Calculated properties

## rutile GeO2 (P42/mnm), -0.5% biaxial strain in the (001) plane
GW (G₀W₀@PBEsol) results
theoretical E<sub>g</sub> (direct): 3.735 eV
measured: unstrained GeO2 (rutile, P42/mnm): band gap = 4.6 eV (single crystal, spectroscopic ellipsometry)

## ordered W<sub>0.5</sub>Mo<sub>0.5</sub>S<sub>1.75</sub>Se<sub>0.25</sub> (P3m1), -1.5% biaxial strain in the (0001) plane, other dimensions held
PBE+D3(BJ) results
theoretical E<sub>g</sub> (direct): 1.752 eV